We ran SCAN on titanium monosilicide (No. 65) (-4.5% biaxial strain in the (001) plane) and found that its density of states within about 0.2 eV of the Fermi level is 0.455 states/eV per atom.

When Ag2CuSn (No. 25) (+2% uniaxial strain along [010], other dimensions held) is calculated with PW91, the density of states within about 0.2 eV of the Fermi level is 0.267 states/eV per atom.

We ran PBE on Hf2NbMoC4 (No. 160) and found that its density of states within about 0.2 eV of the Fermi level is 0.325 states/eV per atom.

When fcc titanium is calculated with revPBE, the density of states within about 0.2 eV of the Fermi level is 1.764 states/eV per atom, the mean Fermi velocity is 3.268 10⁵ m/s, the shear modulus (Hill average) is 37.19 GPa, the Young's modulus (Hill average) is 99.59 GPa, the elastic constant C11 is 128.2 GPa and the elastic constant C12 is 90.38 GPa. Experiment gives Ti (P63/mmc) a Young's modulus of 116 GPa (ultrasonic pulse-echo). Experiment gives Ti (α, P63/mmc) a shear modulus of 45.6 GPa.

When indium monobismuthide (No. 216) (+3% biaxial strain in the (110) plane) is calculated with PBE (remark: doubtful), the density of states within about 0.2 eV of the Fermi level is 0.106 states/eV per atom.

When PbSiC2 (No. 25) (at 2 GPa) is calculated with rev-vdW-DF2, the density of states within about 0.2 eV of the Fermi level is 0.311 states/eV per atom and the mean Fermi velocity is 8.063 10⁵ m/s.

We ran rev-vdW-DF2 on CoCuTe3 (No. 12) (+2% biaxial strain in the (001) plane, other dimensions held) and found that its density of states within about 0.2 eV of the Fermi level is 0.843 states/eV per atom, its spin polarisation near the Fermi level is -24.34 %, its largest spin moment on one atom is 0.714 μB, its energy relative to the unstrained cell is 8.368 meV/atom and its mean in-plane stress, positive in tension is 2.910 GPa.

We ran PBEsol on TlSrWNbO6 (No. 216) and found that its density of states within about 0.2 eV of the Fermi level is 0.247 states/eV per atom.

We ran vdW-DF-cx on Ag3CuPd2Sn2 (No. 6) and found that its density of states within about 0.2 eV of the Fermi level is 0.354 states/eV per atom.

We ran r2SCAN on BaCa2PbSe (No. 123) and found that its density of states within about 0.2 eV of the Fermi level is 0.149 states/eV per atom.

When HgSnAsBi (No. 160) is calculated with r2SCAN, the density of states within about 0.2 eV of the Fermi level is 0.404 states/eV per atom.

We ran PBE on Ru2Co3Cu5 (No. 187) (+2% biaxial strain in the (10-10) plane) and found that its density of states within about 0.2 eV of the Fermi level is 0.829 states/eV per atom, its spin polarisation near the Fermi level is -14.70 %, its largest spin moment on one atom is 1.469 μB, its energy relative to the unstrained cell is 7.649 meV/atom and its mean in-plane stress, positive in tension is 5.512 GPa.

When SnGeSb2Se5 (No. 160) is calculated with LDA (remark: doubtful), the density of states within about 0.2 eV of the Fermi level is 0.112 states/eV per atom.

When NiCu5 (C2/m) (-2% biaxial strain in the (001) plane) is calculated with LDA, the density of states within about 0.2 eV of the Fermi level is 0.385 states/eV per atom, the energy relative to the unstrained cell is 11.25 meV/atom and the mean in-plane stress, positive in tension is -8.460 GPa.

We ran LAK on Ta2Nb3C2N3 (Amm2) (+1% biaxial strain in the (001) plane) and found that its density of states within about 0.2 eV of the Fermi level is 0.496 states/eV per atom.

We ran PW91 on a sheet of ReSeTe and found that its density of states within about 0.2 eV of the Fermi level is 0.812 states/eV per atom.